crystal; symmetry; theory; remark; result; experiment
Nd2(C2H10N2)(SO4)4; P-1; HSE06; 4f levels left out; computed E_g (direct) 7.69 eV; -
KBeB3O6; C2221; HSE06; -; computed E_g (direct) 6.94 eV; -
orthorhombic PbInF7; Pmmn, #59; HSE06+D3; -; "computed E_g (direct) 4.77 eV; computed band gap with SOC 4.76 eV; ρ_calc 4.02 g/cc; energy relative to competing phases 69 meV per atom"; -
monoclinic CaY5Be4P8ON21; Cm, #8; HSE06; -; "computed E_g (direct) 3.63 eV; computed band gap with SOC 3.58 eV"; -
cubic perovskite RbUO3; -; HSE06; -; computed E_g (direct) 3.76 eV; -
tetragonal K2PbHgS4; I-42m, #121; HSE06; -; computed E_g (direct) 2.28 eV; -
orthorhombic CdSiN2; Pna2_1, #33; HSE06+D3; -; "computed E_g (direct) 3.54 eV; computed band gap with SOC 3.00 eV; ρ_calc 6.07 g/cc; energy relative to competing phases 47 meV per atom"; -
tetragonal RbMgAs; P4/nmm, #129; HSE06; -; "computed E_g (direct) 1.85 eV; computed band gap with SOC 1.68 eV"; -
orthorhombic Ti2Fe3Si; Immm, #71; HSE06; -; computed E_g (direct) 1.06 eV; -
trigonal NaB3As; P-3m1, #164; HSE06; -; computed E_g (direct) 3.94 eV; -
orthorhombic BiSbO3; Pnma, #62; r2SCAN+D4; -; computed E_g (direct) 2.89 eV; -
monoclinic Ra3Si2Te2; P2/c, #13; r2SCANh; -; "computed E_g (direct) 1.90 eV; computed band gap with SOC 1.84 eV; ρ_calc 5.29 g/cc; energy relative to competing phases 101 meV per atom"; -
hexagonal Mg3BiN; P6_3/mmc, #194; HSE06; -; "computed E_g (direct) 0.09 eV; computed band gap with SOC 0.00 eV"; -
Zn3BeO4; I-42m; HSE06; -; computed E_g (direct) 3.38 eV; -
trigonal Ca2MnO3; P-3m1, #164; r2SCAN; -; computed E_g (direct) 2.62 eV; -
triclinic KMo2O4; P-1, #2; HSE06; -; computed E_g (direct) 0.75 eV; -
orthorhombic Be2GaGe2N5; C222_1, #20; HSE06; -; "computed E_g (direct) 4.40 eV; computed band gap with SOC 4.40 eV"; -
triclinic PbHg6Al8Te20; P1, #1; HSE06; -; computed E_g (direct) 0.98 eV; -
takedaite (tricalcium diborate); -; HSE06; -; computed E_g (direct) 6.76 eV; -
orthorhombic BaV2O5(SeO3); Pnma, #62; HSE06; -; "computed E_g (direct) 3.32 eV; computed band gap with SOC 3.25 eV"; band gap 2.13 eV (powder, UV-vis diffuse reflectance)
orthorhombic Zn2Ni11O13; Immm, #71; HSE06; -; "computed E_g (direct) 4.19 eV; ρ_calc 6.83 g/cc; energy relative to competing phases 24 meV per atom"; -
monoclinic ZrTi4MoO13; C2/m, #12; HSE06; -; computed E_g (direct) 3.19 eV; -
orthorhombic Bi2TeO6; P2_12_12_1, #19; HSEsol; -; "computed E_g (direct) 4.01 eV; computed band gap with SOC 3.29 eV; ρ_calc 7.99 g/cc"; -
triclinic rhenium ditelluride; P-1, #2; HSE06; -; computed E_g (direct) 1.20 eV; -
monoclinic Ag2Al2Se3S; C2, #5; HSE06; -; "computed E_g (direct) 2.49 eV; computed band gap with SOC 2.45 eV; ρ_calc 4.68 g/cc; energy relative to competing phases 4 meV per atom"; -
orthorhombic thallium(I) metavanadate; Pbcm, #57; HSE06; -; "computed E_g (direct) 3.93 eV; computed band gap with SOC 3.85 eV"; -
orthorhombic LuScAl2O6; Pmc2_1, #26; HSE06; -; "computed E_g (direct) 6.60 eV; computed band gap with SOC 6.37 eV"; -
monoclinic Ta2O3(OH)4·5H2O; C2, #5; HSE06; -; computed E_g (direct) 5.46 eV; -
ScIn3S6; R3; HSE06; -; "computed E_g (direct) 2.43 eV; computed band gap with SOC 2.30 eV"; -
rhombohedral GeSi4; R3m, #160; HSE06+D3; -; "computed E_g (direct) 2.06 eV; computed band gap with SOC 0.97 eV; ρ_calc 3.07 g/cc; energy relative to competing phases 10 meV per atom"; Si0.8Ge0.2 (alloy, amorphous): optical gap 1.62 eV (film, hydrogenated (a-Si1-xGex:H), glow discharge)
orthorhombic Rb2Zn2ThSeS4; Cmcm, #63; HSE06; -; "computed E_g (direct) 2.10 eV; computed band gap with SOC 2.05 eV"; -
Ba3Ge2Po6; R-3c; HSE06; -; "computed E_g (direct) 1.57 eV; computed band gap with SOC 1.11 eV; ρ_calc 6.36 g/cc"; -